Computed values

At the DFT-PBEsol level, Fe substituting for Rh in RhAl3 (P42/mnm) (1 in 8) shows a substitution energy of 1.01 eV.

At the hybrid DFT (HSE06) level, W$_2$Ir$_3$Zn (P4/mmm) (remark: doubtful) shows a density of states within about 0.4 eV of the Fermi level of 0.334 states/eV per atom.

At the SevenNet-0 (machine-learned potential) level, the (100) surface of paramontroseite VO2 (Pnma) (13.9 Å film) shows a surface energy of 0.56 J/m².

At the DFT (r2SCAN) level, a (010)-oriented surface of orthorhombic-I ZrO$_2$ (10.0 Å film) shows a surface energy of 1.86 J/m². Measurements on ZrO2 (amorphous) find a mean surface energy of 0.7 J/m² (surface enthalpy, derived from experimental data).

At the hybrid DFT (HSE06) level, a (001)-oriented surface of CaCo$_4$In$_6$ (I-42m) (14.3 Å film) shows a computed band gap of 0.00 eV.

According to PET-OMAD-S (machine-learned potential), Y$_3$Pt$_2$Cd$_4$ (C2/m) has a volume of 22.1 Å³ per atom.

At the DFT (r2SCAN) level, In$_2$PSb (Amm2) shows a density of states within about 0.4 eV of the Fermi level of 0.395 states/eV per atom.

According to r2SCAN+rVV10, In$_5$AlAs$_2$P$_2$Sb$_2$ (Pm) (remark: doubtful: it includes the strain energy of another functional's geometry) has an energy of mixing from In5AlP4Sb2 and In5AlAs4Sb2 in the Pm structure of 2.193 meV/atom.

According to DFT (r2SCAN), Rh14SiGe (Fmm2) has a density of states within about 0.4 eV of the Fermi level of 1.236 states/eV per atom and an energy of mixing from Rh7Ge and Rh7Si in the Pmm2 structure of -0.508 meV/atom.

According to DFT-PBEsol, Ag substituting for V (12-fold site) in V5S4 (I4/m) (1 in 15) has a substitution energy of 3.06 eV.

At the DFT (r2SCAN) level, neutral niobium on the molybdenum site (Nb$_{Mo}$) (site 3 of 6) in TiNbMo$_{14}$ (Cmmm) (32-atom cell) shows a density of states within about 0.4 eV of the Fermi level of 0.525 states/eV per atom.

According to hybrid DFT (HSE06), yttrium at the lanthanum position (Y$_{La}$) in LaCu$_3$S$_3$ (R-3) (1 in 4) has a computed widest gap near the Fermi level of 2.233 eV and a computed gap between filled and empty levels of 2.233 eV.

At the PET-OMat-S (machine-learned potential) level, a (100)-oriented surface of SrRh$_2$Al$_2$ (P4/nmm) (8.6 Å film) shows a surface energy of 1.16 J/m².

According to DFT (r2SCAN), CaYAuSn (F-43m) has a formation energy of -0.83 eV per atom.

At the PET-OMat-S (machine-learned potential) level, CuInS$_2$ (Pnma) shows a formation energy of -0.42 eV per atom. In the lab, CuInS2 (I-42d) shows a formation enthalpy of -221.7 kJ/mol.

According to HISS, a (010)-oriented surface of La$_2$Mn$_2$CGe$_2$ (C2/m) (4.1 Å film) (remark: doubtful) has a work function of 2.98 eV.

At the hybrid DFT (HSE06) level, platinum at the gallium position (Pt$_{Ga}$) in zincblende GaSb (F-43m) (1 in 16) (remark: doubtful) shows a substitution energy of 1.13 eV.

According to DFT-PBEsol, KScO$_2$ (P6$_3$/mmc) has a volume of 13.4 Å³ per atom.

According to DFT (r2SCAN), oxygen at the chlorine position (O$_{Cl}$) (next to 2 Mn) in Fr$_2$MnCl$_4$ (I4/mmm) (1 in 16) has a net spin moment of the cell of 1 μB and a largest spin moment on one atom of 4.475 μB.

At the N12 level, Nb substituting for Zr in ZrTiPd2Cu2In2 (P-4m2) (1 in 4) shows a density of states within about 0.4 eV of the Fermi level of 0.434 states/eV per atom.

According to hybrid DFT (HSE06), copper at the silver position (Cu$_{Ag}$) (next to 5 Ag, 4 Au and 3 In) in Au$_2$Ag$_3$In$_2$ (C2/m) (1 in 12) (remark: doubtful: it includes the strain energy of another functional's geometry) has a substitution energy of 0.15 eV.

At the DFT-PBEsol level, P substituting for S (next to 2 Be) in BeHgZnS3 (Imm2) (1 in 15) shows a net spin moment of the cell of 0.926 μB and a largest spin moment on one atom of 0.168 μB.

At the DFT (r2SCAN) level, the (100) surface of CuIn2AsS2 (I-4m2) (10.2 Å film) shows a computed band gap of 0.00 eV.

According to PET-OMat-S (machine-learned potential), ScHfAu$_4$ (C2/m) (remark: without LO-TO splitting) has a highest zone-center phonon of 226 cm⁻¹.

At the hybrid DFT (HSE06) level, a (010)-oriented surface of Ru$_3$CuAl$_6$ (Amm2) (6.5 Å film) (remark: doubtful: it includes the strain energy of another functional's geometry) shows a surface energy of 1.79 J/m².

According to DFT (r2SCAN), silicon at the aluminum position (Si$_{Al}$) (site 2 of 3) in La$_2$PtCu$_3$Al$_4$ (P-4m2) (1 in 16) has a lattice constant a of 4.285 Å, a lattice constant c of 10.24 Å, a mean distance from the doped site to its 4 nearest neighbours of 2.450 Å and a change in volume per atom of -0.625 %.

According to DFT-PBEsol, Fe$_4$Co$_2$SnSi (P-4m2) has a volume of 11.7 Å³ per atom.

At the MVS level, iridium at the lithium position (Ir$_{Li}$) (4-fold site) in Li$_2$O (Pnma) (1 in 32) shows a computed gap between filled and empty levels of 1.758 eV.

According to HISS, the (100) surface of CaAg4Zn2 (I4/mmm) (10.4 Å film) (remark: doubtful: it includes the strain energy of another functional's geometry) has a surface energy of 0.92 J/m².

According to hybrid DFT (HSE06), V$_4$MoCr$_3$ (Pmmm) has a density of states within about 0.4 eV of the Fermi level of 0.698 states/eV per atom.

According to DFT (r2SCAN), a neutral Al vacancy (2-fold site) in BaFe2Al9 (P6/mmm) (24-atom cell) has a density of states within about 0.4 eV of the Fermi level of 0.406 states/eV per atom, a spin polarisation near the Fermi level of -43.11 %, a net spin moment of the cell of 5.943 μB and a largest spin moment on one atom of 1.784 μB.

At the hybrid DFT (HSE06) level, Ba$_3$Sr$_3$Ca$_8$ (P-1) shows a density of states within about 0.4 eV of the Fermi level of 1.031 states/eV per atom.